hexagonal VB2, +3% [0001] uniaxial strain
functional: LDA
mean atomic volume: 7.6 Å^3/atom
experiment: unstrained VB2 (P6/mmm): volume 7.82 Å³/atom (diffraction)

NaKBr2 (space group Fm-3m, no. 225)
functional: r2SCAN
mean atomic volume: 28.5 Å^3/atom

MgOsO4 (space group Pnc2, no. 30)
functional: PBEsol
mean atomic volume: 10.6 Å^3/atom

BeZnPbTe3 (space group Cc)
functional: r2SCAN
mean atomic volume: 30.3 Å^3/atom

K2Pb2O3 (space group I213)
functional: MACE-MPA-0 (machine-learned potential)
mean atomic volume: 23.0 Å^3/atom
experiment: volume 21.31 Å³/atom (diffraction)

InScCu2O2Te2 (space group P4mm, no. 99), P = 15 GPa
functional: r2SCAN
mean atomic volume: 15.3 Å^3/atom

CsLiH2 (space group R3m, no. 160)
functional: SCAN
mean atomic volume: 19.1 Å^3/atom

Hf2NbZn (space group P4/mmm, no. 123)
functional: MS-B86bl
mean atomic volume: 18.8 Å^3/atom